{"compound": "ordered W0.5Mo0.5O3", "space_group": "Amm2, No. 38", "system": "2D sheet, 2 layers thick", "method": "rev-vdW-DF2", "energy of cleavage [J/m²]": 0.30}
{"compound": "GaInSSe", "space_group": "R3m, No. 160", "method": "r2SCAN+D3(BJ)", "computed minimum direct band gap [eV]": 1.304}
{"compound": "MgMnTe2", "space_group": "P-4m2, No. 115", "system": "In substitutional on Mg (InMg), on 1 of 8 sublattice sites", "method": "DFT-PBE", "lattice parameter a [Å]": 4.540, "c-axis length [Å]": 6.399, "mean dopant-site bond length (CN = 4) [Å]": 2.968, "change in average atomic volume [%]": 0.960}
{"compound": "CaH2O2", "space_group": "P-3m1, No. 164", "system": "2D sheet, layer count 1", "method": "r2SCAN+D3(BJ)", "electron effective mass [m₀]": 0.76}
{"compound": "Ni", "space_group": "Fm-3m", "system": "(110) surface, 11.0 Å film", "lab value": "work function 5.04 eV (fcc, single crystal, (110) face, photoemission)", "method": "DFT (LDA)", "work function Φ [eV]": 4.37}
{"compound": "ZrTiO4", "space_group": "C2/m", "system": "(100) surface, 12.1 Å film", "method": "revPBE", "electron affinity χ [eV]": 4.25}
{"compound": "(110)-oriented CGeSi4 surface", "space_group": "P-1, No. 2", "system": "9.2 Å thick", "method": "DFT-PBEsol", "mean NN distance [Å]": 2.004, "slab thickness d between the centres of the outermost atoms [Å]": 8.294, "minimum distance between any two atoms [Å]": 1.874}
{"compound": "(010)-oriented PdPtSi2 surface", "space_group": "Pmc21, No. 26", "system": "12.2 Å thick", "method": "DFT-PBE", "mean NN distance [Å]": 2.416, "slab thickness d between the centres of the outermost atoms [Å]": 10.94, "minimum distance between any two atoms [Å]": 2.382}
{"compound": "HfZrSi2O8", "space_group": "C222", "method": "DFT-PBE", "heat of formation [eV per atom]": -2.84}
{"compound": "ordered Rb0.75Na0.25F", "space_group": "Pm-3m, No. 221", "method": "AM05", "atomic volume [A^3/atom]": 20.7}
{"compound": "AlI3O9", "space_group": "P63", "method": "HSE06@PBE", "computed bandgap energy [eV]": 4.92}
{"compound": "GeHfTe4", "space_group": "Cmc21, No. 36", "lab value": "a = 3.979, b = 15.953, c = 10.973 Å (290 K, diffraction, on the paper's own axes), density 7.35 g/cm³ (orthorhombic, 113 K, X-ray density)", "method": "DFT-PBE", "lattice parameter a [Å]": 4.021, "unit-cell edge length b [Å]": 16.97, "c-axis length [Å]": 11.07, "volumetric mass density [g/cc]": 6.694, "mean NN distance [Å]": 2.755, "minimum distance between any two atoms [Å]": 2.711}
{"compound": "BiSbSe4Sn", "space_group": "R3m, No. 160", "system": "As substitutional on Se (AsSe) (next to 3 Bi and 3 Sb), on 1 of 16 sublattice sites", "method": "rev-vdW-DF2", "lattice parameter a [Å]": 4.131, "c-axis length [Å]": 39.10, "mean dopant-site bond length (CN = 6) [Å]": 2.978, "change in average atomic volume [%]": -1.699}
{"compound": "AsIn3Sb2", "space_group": "Cmc21, No. 36", "method": "DFT-PBE", "atomic volume [A^3/atom]": 27.9}
{"compound": "PtSiSe2TeS", "space_group": "Cm", "method": "rev-vdW-DF2", "computed bandgap energy [eV]": 0.19}
{"compound": "(11-20)-oriented WC-type NNb surface", "system": "7.3 Å thick", "method": "PET-MAD-S 1.6 (machine-learned potential)", "surface formation energy [J/m²]": 3.32}
{"compound": "HfZrGe2O8", "space_group": "I-4", "system": "neutral Hf interstitial, 24-atom cell", "method": "HSE06@PBE", "computed largest gap near E_F [eV]": 2.298, "computed electronic gap between occupied and empty levels [eV]": 2.298}
{"compound": "CsMnP", "space_group": "P4/nmm", "system": "(100) surface, 9.5 Å film", "method": "DFT (LDA)", "net magnetic moment μ [μB per atom]": 0.64}
{"compound": "wurtzite AlN", "system": "neutral N vacancy (VN), 36-atom host supercell, N-rich regime", "method": "SevenNet-0+D3(BJ) (machine-learned potential)", "formation energy E_f [eV]": 6.07}
{"compound": "O4SiZr", "space_group": "I-4m2, No. 119", "lab value": "O4SiZr (I41/amd): volume 10.90 Å³/atom (diffraction)", "method": "SevenNet-l3i5 (machine-learned potential)", "atomic volume [A^3/atom]": 24.1}
{"compound": "(10-10)-oriented AuLiSn2 surface", "space_group": "P-3m1, No. 164", "system": "7.5 Å thick", "method": "DFT (r2SCAN)", "remark": "doubtful: it includes the strain energy of another functional's geometry", "surface formation energy [J/m²]": 0.55}
{"compound": "Ba2O6SnZr", "space_group": "P4/mmm, No. 123", "lab value": "BaZr0.5Sn0.5O3 (alloy, Pm-3m): band gap 4.2 eV (UV-vis diffuse reflectance at room temperature)", "method": "PBE0@PBE", "computed largest gap near E_F [eV]": 4.685, "computed electronic gap between occupied and empty levels [eV]": 4.685}
{"compound": "2H-SSeW", "system": "2D sheet, layer count 1", "method": "hybrid DFT (HSE06)", "remark": "doubtful", "electron affinity χ [eV]": 3.08}
{"compound": "AsCdK4P", "space_group": "R3m, No. 160", "method": "r2SCAN+D3(BJ)-ATM", "atomic volume [A^3/atom]": 36.4}
{"compound": "beta-Ga2O3", "space_group": "C2/m", "system": "(100) surface, 11.9 Å film", "lab value": "electron affinity 4 eV (single crystal, (100) face, photoemission spectroscopy)", "method": "revPBE+D3(BJ)", "electron affinity χ [eV]": 4.55}
{"compound": "(11-20)-oriented Ge4SeSnTe4 surface", "space_group": "R3m, No. 160", "system": "4.2 Å thick", "method": "DFT-PBE", "electron affinity χ [eV]": 3.89}
{"compound": "CGe3", "space_group": "P63mc, No. 186", "method": "DFT-PBE", "atomic volume [A^3/atom]": 17.8}
{"compound": "Hf2S8TiZr", "system": "neutral S vacancy (VS) (next to 2 Hf and 1 Ti) in a sheet, periodic cell with 36 atoms", "method": "DFT-PBEsol", "computed largest gap near E_F [eV]": 1.092, "computed electronic gap between occupied and empty levels [eV]": 0.000}
{"compound": "S4SnZr", "space_group": "P2/m, No. 10", "system": "2D sheet, 2 layers thick", "method": "PBE+D3(BJ)", "mean NN distance [Å]": 2.554, "thickness between the outermost atoms [Å]": 8.746, "average layer-to-layer distance [Å]": 5.793}
{"compound": "(11-20)-oriented Al2InN3 surface", "space_group": "P3m1, No. 156", "system": "4.9 Å thick", "method": "DFT (r2SCAN)", "IP [eV]": 5.11}
{"compound": "(111)-oriented B32 LiZn surface", "system": "14.2 Å thick", "method": "PBE+D3(BJ)", "work function Φ [eV]": 2.94}
{"compound": "(11-20)-oriented Al2EuSi2 surface", "space_group": "P-3m1, No. 164", "system": "8.4 Å thick", "method": "DFT-PBE", "mean NN distance [Å]": 2.590, "slab thickness d between the centres of the outermost atoms [Å]": 6.581, "minimum distance between any two atoms [Å]": 2.451}